## O2 Zr1 [#137]
r²SCAN+rVV10 results
atomic volume: 11.2 Å^3/atom
observed: volume = 11.13 Å³/atom (diffraction)

## rock salt ZrN
rev-vdW-DF2 results
density of states within about 0.2 eV of the Fermi energy: 0.335 states/eV per atom
Fermi-surface average of vF: 10.20 10⁵ m/s

## Ba1 O9 Pb2 Sn3 [#123], biaxial ε∥ = +1%, (001) plane
DFT-PBE results
a: 4.190 Å
c-axis lattice parameter: 12.35 Å
D_calc: 8.053 g/cm^3
⟨dNN⟩: 2.245 Å
minimum first-shell coordination distance d_min of Sn: 2.043 Å
maximum distance from Sn to its first-shell neighbors: 2.095 Å

## Ga4 Mg3 N8 Zn3 [#5]
PET-OMat-S (machine-learned potential) results
atomic volume: 12.2 Å^3/atom

## Ga2 Ir1 Li1 [#225]
DFT-PBE results
atomic volume: 14.2 Å^3/atom
observed: volume = 13.53 Å³/atom (diffraction)

## wurtzite CdTe [P63mc]
DFT-PBEsol results
D_calc: 5.821 g/cm^3
⟨dNN⟩: 2.811 Å
a: 4.585 Å
c-axis lattice parameter: 7.520 Å
mean bond length between the Cd site and its 4 nearest neighbours: 2.812 Å
observed: density = 5.9 g/cm³ (wurtzite, 300 K), a = 4.57, c = 7.47 Å (hexagonal)

## Cd4 S1 Se3 [#156]
AM05 results
formation enthalpy: -0.57 eV per atom

## C1 Ge2 Pb1 Si2 [#156], lattice parameters set to SnSi2CGe2 values
PW91 results
density of states within about 0.2 eV of the Fermi energy: 0.281 states/eV per atom

## CdSnO2 [Imma]
PBE+D3(BJ) results
remark: doubtful
electron effective mass m*: 0.80 m₀

## ScNbGa2 [P4/mmm]
PET-OMat-S (machine-learned potential) results
incompressibility: 121 GPa

## As1 Bi1 Rb6 [#123], P = 6 GPa
DFT-PBE results
change in cell volume: -25.79 %

## Mg1 O1 S1 Sr1 [#160]
DFT-PBEsol results
a: 3.663 Å
c-axis lattice parameter: 17.90 Å
D_calc: 3.833 g/cm^3
⟨dNN⟩: 2.488 Å

## Cd1 Hg1 S2 [#115]
Stillinger-Weber (force field) results
incompressibility: 65 GPa

## Ge1 Pd4 Si1 [#187]
DFT-r2SCAN results
density of states within about 0.2 eV of the Fermi energy: 0.429 states/eV per atom

## Ge7 S2 Se5 [#166]
DFT-PBEsol results
formation enthalpy: -0.29 eV per atom

## AlZn [P-6m2]
DFT-PBE results
remark: doubtful
Fermi-surface average of vF: 14.47 10⁵ m/s